DFT results

Calculations on Ti2CO2 (space group I-4m2, No. 119) with MACE-MPA-0 (machine-learned potential) yield a lowest optical phonon at the zone centre (negative if imaginary) of 142.8 cm⁻¹.

With SevenNet-0 (machine-learned potential), we obtain for TiVMoN3 (space group P3m1, No. 156) an energy of formation of -1.01 eV/atom.

With DFT (LDA), we obtain for In3BN4 (space group Cm, No. 8) a mean distance from the B site to its 4 nearest neighbours of 1.736 Å.

Calculations on TaTiN2 (space group P-6) with MACE-MPA-0 (machine-learned potential) yield an elastic constant C44 of 99.93 GPa.

Calculations on Cd3Se2Te (space group Cmc21, No. 36) ((010)-plane biaxial strain: +2%, cell clamped out of plane) with DFT-PBEsol yield a mean distance to the nearest neighbour of 2.699 Å, a shortest distance from Cd to its first shell of neighbours of 2.672 Å and a longest distance from Cd to its first shell of neighbours of 2.841 Å.

With DFT-PBEsol, we obtain for YAl2Si2 (space group P-3m1, No. 164) a density of states within about 0.2 eV of the Fermi level of 0.322 states/eV per atom.

Calculations on FeCo2Ni3 (space group P2/m, No. 10) ((001) plane strained biaxially by +1.5%) with MACE-MPA-0 (machine-learned potential) yield a volume of 11.4 Å³/atom.

With PBE+U, we obtain for Mn6Ag3O13 (space group C2/m) a largest spin moment on one atom of 3.830 μB.

With revTPSS, we obtain for FeCo3 (space group Cmmm, No. 65) ((001) plane strained biaxially by +2.4%) a density of states within about 0.2 eV of the Fermi level of 0.897 states/eV per atom, a mean Fermi velocity of 3.251 10⁵ m/s, a spin polarisation near the Fermi level of -66.81 % and a largest spin moment on one atom of 2.556 μB.

Calculations on LaTaP2Cl2 (space group R-3m, No. 166) (at a pressure of 4 GPa) with DFT (r2SCAN) (remark: doubtful: the gap is so narrow that the bands may be crossed or inverted) yield a theoretical smallest direct gap of 0.113 eV.

Calculations on TaCu5 (space group P6322, No. 182) with rSCAN (remark: doubtful: the average over energy may be far from the value at the Fermi level itself, and can even change the other way) yield a density of states within about 0.4 eV of the Fermi level of 0.522 states/eV per atom.

With DFT-PBEsol, we obtain for NbMoCSi (space group P3m1, No. 156) an energy of formation of -0.26 eV/atom.

Calculations on RuCoAl2 (space group P4/mmm, No. 123) with DFT (r2SCAN) (remark: doubtful: it includes the strain energy of another functional's geometry) yield an energy of formation of -0.64 eV/atom.

With DFT (r2SCAN), we obtain for sodium chromite (NaCrO2) (space group C2/m, No. 12) (+1.5% [001] uniaxial strain) a mean electron mass of 1.16 m_e.

With PBEsol+D3(BJ), we obtain for Mg3CTe (space group Pm-3m, No. 221) a volume of 17.4 Å³/atom.

Calculations on wurtzite aluminum nitride with r2SCAN+D4 yield a hole mass (harmonic mean over directions) of 0.683 m_e.

Calculations on KYTi2O6 (space group I-42m) with AM05 yield a hole mass (harmonic mean over directions) of 1.059 m_e.

Calculations on Sr2FeTeO6 (space group I4/m, No. 87) with PW91+U (remark: doubtful) yield a density of states within about 0.2 eV of the Fermi level of 0.071 states/eV per atom and a spin polarisation near the Fermi level of -37.40 %.

Calculations on elpasolite Cs2LiYCl6 (space group Fm-3m) (+2% uniaxial strain along [110]) with DFT-PBEsol (remark: doubtful) yield a hole mass (harmonic mean over directions) of 1.515 m_e.

With PET-OMat-S (machine-learned potential), we obtain for an ultrathin sheet of WMoO6 (+1.5% equibiaxial in-plane strain) an energy relative to the unstrained cell of 5.806 meV/atom and a mean in-plane stress, positive in tension of 3.308 N/m.

Calculations on TeSe3 (space group P4/mmm, No. 123) (+1.6% [001] uniaxial strain) with PET-OMAD-S (machine-learned potential) yield a lowest optical phonon at the zone centre (negative if imaginary) of 60.34 cm⁻¹.

Calculations on wurtzite CdS (space group P63mc) with PBE+D3 yield a theoretical band gap of 1.19 eV. Experimentally, it has a band gap of 2.4 eV (295 K).

Calculations on HTT lanthanum cuprate ((001) plane strained biaxially by +2%) with DFT-PBE yield a volume of 14.0 Å³/atom. As measured, unstrained La2CuO4 (Cmce) has a volume of 13.58 Å³/atom (diffraction).

Calculations on corundum-type gallia ((0001) plane strained biaxially by -1%) with GLLB-SC yield a theoretical smallest direct gap of 5.223 eV. Experiment gives unstrained Ga2O3 (α (corundum), R-3c) a smallest direct gap of 5.3 eV.